- monoclinic mercurous azide (#14), at 0.5 GPa: HSE06+D3 lattice constant a 3.685 Å, lattice constant b 12.49 Å, lattice constant c 6.245 Å, density 5.994 g/cm³, mean distance to the nearest neighbour 1.416 Å, shortest distance from Hg to its first shell of neighbours 2.171 Å; vs measured: HgN3 (P21/c): a = 3.579 Å (diffraction, on the paper's own axes)
- rhombohedral CsLaSTe (#160): HSE06 lattice constant a 4.516 Å, lattice constant c 25.58 Å, density 4.757 g/cm³, mean distance to the nearest neighbour 3.193 Å, shortest distance from La to its first shell of neighbours 2.945 Å, longest distance from La to its first shell of neighbours 3.226 Å
- rhombohedral HfNbSnS$_6$ (#146): rVV10 lattice constant a 6.419 Å, lattice constant c 17.30 Å, density 4.701 g/cm³, mean distance to the nearest neighbour 2.492 Å
- monoclinic GeH$_3$BCl$_5$AsSi (#11), at 1 GPa: r²SCAN+D3(BJ) lattice constant a 8.044 Å, lattice constant b 6.603 Å, lattice constant c 10.10 Å, density 2.294 g/cm³, mean distance to the nearest neighbour 1.779 Å, mean distance from the As site to its first shell of neighbours 1.917 Å
- C4H12Al2B12Cl12 (P21/c): HSE06+D3 lattice constant a 8.954 Å, lattice constant b 10.42 Å, lattice constant c 14.22 Å, density 1.687 g/cm³, mean distance to the nearest neighbour 1.521 Å, β of the conventional cell 96.84 °; vs measured: a = 8.907, b = 10.447, c = 14.033 Å (single crystal, 100 K, single-crystal X-ray diffraction, on the paper's own axes)
- vacancy-ordered double perovskite Rb$_2$SeBr$_6$ (#225), -1.2% uniaxial strain along [111]: HSE06 lattice constant a 10.72 Å, density 3.931 g/cm³, mean distance to the nearest neighbour 2.832 Å, shortest distance from Rb to its first shell of neighbours 3.770 Å, longest distance from Rb to its first shell of neighbours 3.810 Å, mean transverse strain 0.257 %
- 4H-tin disulfide, +1% uniaxial strain along [11-20]: HSE06+D3 lattice constant a 3.651 Å, lattice constant c 12.14 Å, density 4.304 g/cm³, mean distance to the nearest neighbour 2.550 Å, shortest distance from Sn to its first shell of neighbours 2.550 Å, longest distance from Sn to its first shell of neighbours 2.566 Å; vs measured: unstrained SnS2 (berndtite-4H, P63mc): a = 3.65, c = 11.8 Å; unstrained SnS2 (hexagonal, P-3m1): density = 4.5 g/cm³
- trigonal SrTiV$_2$O$_8$ (#164), +2.4% biaxial strain in the (11-20) plane: HSE06 lattice constant a 5.565 Å, lattice constant c 6.891 Å, density 3.353 g/cm³, mean distance to the nearest neighbour 1.791 Å, shortest distance from V to its first shell of neighbours 1.628 Å, longest distance from V to its first shell of neighbours 1.737 Å
- trigonal Hf$_2$Sn$_3$Te$_{10}$ (#164): r²SCAN+D3(BJ) lattice constant a 4.051 Å, lattice constant c 33.86 Å, density 6.863 g/cm³, mean distance to the nearest neighbour 2.919 Å, shortest distance from Sn to its first shell of neighbours 2.932 Å, longest distance from Sn to its first shell of neighbours 2.937 Å
- GaAlPAs (Pmm2), -1% biaxial strain in the (001) plane: PBEsol lattice constant a 3.893 Å, lattice constant b 3.895 Å, lattice constant c 5.613 Å, density 3.952 g/cm³, mean distance to the nearest neighbour 2.385 Å, shortest distance from As to its first shell of neighbours 2.428 Å
- tetragonal YMnNiP$_2$ (#119): PBEsol lattice constant a 3.764 Å, lattice constant c 9.656 Å, density 6.421 g/cm³, mean distance to the nearest neighbour 2.371 Å
- Ca4ZnCu5Al2 (Amm2): r2SCAN lattice constant a 8.521 Å, lattice constant b 5.474 Å, lattice constant c 9.428 Å, density 4.512 g/cm³, mean distance to the nearest neighbour 2.774 Å
- orthorhombic YSc$_2$Si$_4$ (#71): PBEsol lattice constant a 3.764 Å, lattice constant b 3.962 Å, lattice constant c 16.83 Å, density 3.852 g/cm³, mean distance to the nearest neighbour 2.540 Å
- orthorhombic AuRhGeS$_4$ (#74), -0.75% biaxial strain in the (100) plane: HSE06 lattice constant a 7.198 Å, lattice constant b 7.159 Å, lattice constant c 9.889 Å, density 6.527 g/cm³, mean distance to the nearest neighbour 2.365 Å, shortest distance from Au to its first shell of neighbours 2.403 Å
- tetragonal SrAg$_2$Si$_2$ (#139), -2% biaxial strain in the (001) plane: r2SCAN lattice constant a 4.302 Å, lattice constant c 10.65 Å, density 6.059 g/cm³, mean distance to the nearest neighbour 2.630 Å, shortest distance from Ag to its first shell of neighbours 2.622 Å, longest distance from Ag to its first shell of neighbours 2.622 Å; vs measured: unstrained SrAg2Si2 (I4/mmm): a = 4.383, c = 10.464 Å (X-ray powder diffraction); unstrained SrAg2Si2 (ThCr2Si2 type, I4/mmm): density = 5.94 g/cm³ (X-ray density, X-ray diffraction)
- orthorhombic Fe$_6$Pt$_5$Ni (#71): PBEsol lattice constant a 3.744 Å, lattice constant b 7.418 Å, lattice constant c 11.24 Å, density 14.56 g/cm³, mean distance to the nearest neighbour 2.593 Å